Q: What does r2SCAN meta-GGA give for tetragonal Mg₄ZnAl (I422)?
A: The (ρλ)_c is 10.55 10⁻¹⁶ Ω m².

Q: What does rVV10 give for ReMoSSe3 (P3m1) (remark: without LO-TO splitting)?
A: The highest phonon wavenumber at q = 0 (without LO–TO splitting) is 403 cm-1.

In the lab, unstrained AlN (P63mc) shows a volume of 10.43 Å³/atom (diffraction).
Q: What does MS-B86bl give for zinc-blende AlN (+3% strain applied along the [001] axis)?
A: The mean atomic volume is 10.7 Å³/atom.

Q: What does HSE03 give for rhombohedral Lu₃Sc₃TaO₁₂ (R3)?
A: The mixing energy relative to Sc₆TaO₁₂ and Lu₆TaO₁₂ in the R3̄ structure is 13.32 meV atom⁻¹.

Task: estimate the MN15 result for trigonal Ca₃Cu₂Zn₂P₄ (P3̄m1).
Answer: theoretical lowest direct bandgap 2.759 eV

Task: estimate the mBEEF result for Ba2OsBiO6 (R-3) (remark: not the ground state).
Answer: net magnetization 0.30 μB/atom

Q: What does DFT (PBEsol) give for orthorhombic Zn₃SSeTe (Imm2)?
A: The direction-averaged hole mass m_h (harmonic mean) is 0.232 m₀, the G_H is 28.14 GPa, the isotropic Young's modulus in the Voigt–Reuss–Hill (VRH) scheme is 73.47 GPa, the ν_H is 0.305 and the longitudinal wave speed c_L in a polycrystal is 4.380 km s⁻¹.

Task: estimate the HSE06 hybrid DFT result for Na3Ir3Se5S (Cm).
Answer: theoretical band gap 1.81 eV

Task: estimate the r2SCAN meta-GGA result for monoclinic RbTlIn₂Cl₄ (P2/m) (ε_biax = +3.6% in the (010) plane) (remark: without LO-TO splitting).
Answer: highest phonon wavenumber at q = 0 (without LO–TO splitting) 148 cm-1

Task: estimate the DFT (PBEsol) result for Ti3Mo3PdAl (R3) (remark: doubtful).
Answer: bulk resistivity at room temperature 196.9 μΩ·cm

Task: estimate the optB88-vdW result for rhombohedral SnHgS₂ (R3m).
Answer: m_e* 0.17 m₀

Task: estimate the HSE06 hybrid DFT result for La2Cu2Sn (Immm).
Answer: mean atomic volume 24.1 Å³/atom

Q: What does DFT-LDA give for orthorhombic Sn₃CuO₄ (Amm2)?
A: The K_0 is 42 GPa.

Q: What does r2SCAN meta-GGA give for rhombohedral Mg₃ZnSi₂O₈ (R3̄m)?
A: The m_e* is 0.37 m₀.

Task: estimate the HISS result for trigonal InAl₅P₃N₃ (P3m1).
Answer: theoretical lowest direct bandgap 0.568 eV

Q: What does AM05 give for orthorhombic PdZn₃ (Cmcm)?
A: The density of states within about 0.2 eV of the Fermi energy is 0.317 states/eV per atom.